HSE06 gives a neutral Te vacancy in Y4N2STe2 in C2/m (27-atom cell) (remark: doubtful: the moment doesn't fit the electron count, so bands are partly filled on this k-mesh) a computed widest gap near the Fermi level of 1.029 eV, a computed gap between filled and empty levels of 0.000 eV, a net spin moment of the cell of 1 μB and a largest spin moment on one atom of 0.044 μB. TASK predicts that GaAl6P7 in R3, rhombohedral has a computed widest gap near the Fermi level of 2.484 eV and a computed gap between filled and empty levels of 2.484 eV. HSE06 gives Te incorporated on the Br sublattice (TeBr) (4-fold site) in CsLi2Br3 in P-4m2, tetragonal (1-in-24 replacement) a computed widest gap near the Fermi level of 2.927 eV, a computed gap between filled and empty levels of 1.485 eV, a net spin moment of the cell of 1 μB and a largest spin moment on one atom of 0.513 μB. GGA-PBEsol predicts that Sr incorporated on the Ba sublattice (SrBa) in BaTeS3 in Pnma, orthorhombic (25% Sr-doped) has a computed widest gap near the Fermi level of 1.694 eV and a computed gap between filled and empty levels of 1.694 eV. RS-DDH gives Cd incorporated on the Zn sublattice (CdZn) (site 3 of 3) in Zn3PBrI2 in Pm, monoclinic (1-in-12 replacement) a computed widest gap near the Fermi level of 2.870 eV and a computed gap between filled and empty levels of 2.870 eV. GGA-PBEsol predicts that Sc incorporated on the Ti sublattice (ScTi) in tetragonal perovskite BaTiO3 (1-in-8 replacement) (remark: doubtful: the moment doesn't fit the electron count, so bands are partly filled on this k-mesh) has a computed widest gap near the Fermi level of 2.099 eV and a computed gap between filled and empty levels of 0.000 eV. In the lab, undoped BaTiO3 (P4mm) shows a band gap of 3.2 eV. r2SCAN+D3(BJ)-ATM gives a neutral Al-on-Mg antisite defect (AlMg) (6-fold site) in Mg2GaAl3O8 in R3m, rhombohedral (simulation box of 56 atoms) a computed widest gap near the Fermi level of 4.325 eV and a computed gap between filled and empty levels of 0.000 eV. HISS gives the neutral He interstitial (He_{i}) in Cs2ZnS2 in Ibam, orthorhombic (simulation box of 30 atoms) a computed widest gap near the Fermi level of 4.147 eV and a computed gap between filled and empty levels of 4.147 eV.